Crystal	Symmetry	System	Functional	Remark	Result	expt.
ordered Na0.8K0.2I	Immm, no. 71	-	mTASK	-	mean electron effective mass 0.37 m_e	-
Ir2ZnS4	Fd-3m, no. 227	-	PET-OMAD-S (machine-learned potential)	without LO-TO splitting	highest zone-center phonon frequency 407 cm-1	-
Ir	R-3m, no. 166	-	PET-OMat-S (machine-learned potential)	-	volume 14.6 Å³/atom	Ir (Fm-3m): volume 14.15 Å³/atom (diffraction)
NiCrBaAs2	I-4m2, no. 119	at p = 8 GPa	DFT-r2SCAN	doubtful	change in volume -9.406 %	-
PbFr2Cl4	I4/mmm, no. 139	-	DFT-PBEsol	-	mean electronic relative permittivity 3.355; long-wavelength refractive index (mean over directions) 1.832	-
MgHfN2	I41/amd	-	DFT-HSE06	-	calculated smallest direct gap 1.779 eV	-
CaZrSb2	R3m	-	DFT-r2SCAN	without LO-TO splitting	highest zone-center phonon frequency 200 cm-1	-
Ru2NbTi	P4/mmm, no. 123	+2.4% shear deformation between [100] and [001]	revTPSS	-	calculated band gap 0.00 eV	-